{"compound": "KCuZrSeS2", "space_group": "Cmcm", "method": "DFT-r2SCAN", "calculated direct gap Eg^dir [eV]": 0.62}
{"compound": "ZrSr₂Ge₄O₁₂", "space_group": "No. 125", "method": "DFT-HSE06", "calculated direct gap Eg^dir [eV]": 4.95, "calculated band gap with SOC [eV]": 4.93}
{"compound": "InRa₂Sb₂F", "space_group": "No. 115", "method": "DFT-HSE06", "calculated direct gap Eg^dir [eV]": 0.55, "calculated band gap with SOC [eV]": 0.16}
{"compound": "Sn₄HfO₁₀", "space_group": "No. 51", "method": "DFT-HSE06", "calculated direct gap Eg^dir [eV]": 2.92, "calculated band gap with SOC [eV]": 2.93}
{"compound": "Gd2Ru2O7", "space_group": "Fd-3m", "method": "DFT-HSE06", "calculated direct gap Eg^dir [eV]": 1.77}
{"compound": "Al₂Ga₄O₉", "space_group": "No. 12", "method": "DFT-HSE06", "calculated direct gap Eg^dir [eV]": 4.74, "calculated band gap with SOC [eV]": 4.69, "mass density [g/cm3]": 5.24, "energy relative to the most stable decomposition products [meV/atom]": 3}
{"compound": "In₂CaS₄", "space_group": "No. 66", "method": "DFT-HSE06", "calculated direct gap Eg^dir [eV]": 3.25, "measured": "In2CaS4 (Fd-3m): band gap = 1.98 eV"}
{"compound": "Cd₃Y₄F₁₈", "space_group": "No. 217", "method": "DFT-HSE06", "calculated direct gap Eg^dir [eV]": 6.81}
{"compound": "AuBiO₂", "space_group": "No. 63", "method": "r2SCANh", "calculated direct gap Eg^dir [eV]": 1.20, "mass density [g/cm3]": 10.16}
{"compound": "Cd₂Na₂S₃", "space_group": "No. 166", "method": "HSE06+D3", "calculated direct gap Eg^dir [eV]": 2.57, "mass density [g/cm3]": 4.41}
{"compound": "NbSeF₉", "space_group": "No. 146", "method": "DFT-HSE06", "calculated direct gap Eg^dir [eV]": 7.05}
{"compound": "PdSeO3", "space_group": "P21/m", "method": "HSE06+D3", "calculated direct gap Eg^dir [eV]": 3.43, "calculated band gap with SOC [eV]": 3.03, "mass density [g/cm3]": 5.22, "energy relative to the most stable decomposition products [meV/atom]": 6, "measured": "PdSeO3 (P21/m): optical gap = 2.71 eV (nanostructure, 2 layers, UV-vis absorption)"}
{"compound": "NaInP2S6", "space_group": "R3", "method": "DFT-HSE06", "calculated direct gap Eg^dir [eV]": 3.35, "calculated band gap with SOC [eV]": 2.97}
{"compound": "InAuSe₂", "space_group": "No. 166", "method": "DFT-HSE06", "calculated direct gap Eg^dir [eV]": 1.01, "calculated band gap with SOC [eV]": 0.74}
{"compound": "SnHgK₂S₄", "space_group": "No. 121", "method": "DFT-HSE06", "calculated direct gap Eg^dir [eV]": 2.96}
{"compound": "ordered Mg₀.₇₅Hg₀.₂₅Se", "space_group": "No. 215", "method": "DFT-HSE06", "calculated direct gap Eg^dir [eV]": 2.33}
{"compound": "Na3TeF", "space_group": "Pm-3m", "method": "DFT-HSE06", "calculated direct gap Eg^dir [eV]": 3.58, "calculated band gap with SOC [eV]": 3.24}
{"compound": "Pr10H3(SeH)3Se12", "space_group": "P63/m", "method": "DFT-HSE06", "remark": "4f levels left out", "calculated direct gap Eg^dir [eV]": 1.27}
{"compound": "KTiO₄H₃", "space_group": "No. 198", "method": "DFT-HSE06", "calculated direct gap Eg^dir [eV]": 6.42, "mass density [g/cm3]": 2.04, "energy relative to the most stable decomposition products [meV/atom]": 50}
{"compound": "Zn₂Mg₇As₂Te₆", "space_group": "No. 115", "method": "DFT-HSE06", "calculated direct gap Eg^dir [eV]": 0.88}
{"compound": "BeRb₂Se₂", "space_group": "No. 72", "method": "DFT-HSE06", "calculated direct gap Eg^dir [eV]": 3.73, "calculated band gap with SOC [eV]": 3.47}
{"compound": "MnLi₁₅O₈", "space_group": "No. 6", "method": "DFT-HSE06", "calculated direct gap Eg^dir [eV]": 2.72}
{"compound": "PtSr₅Se₄", "space_group": "No. 166", "method": "r2SCANh", "calculated direct gap Eg^dir [eV]": 2.54, "calculated band gap with SOC [eV]": 2.14, "mass density [g/cm3]": 5.18, "energy relative to the most stable decomposition products [meV/atom]": 49}
{"compound": "AgK₂P", "space_group": "No. 63", "method": "DFT-HSE06", "calculated direct gap Eg^dir [eV]": 1.94, "calculated band gap with SOC [eV]": 1.83}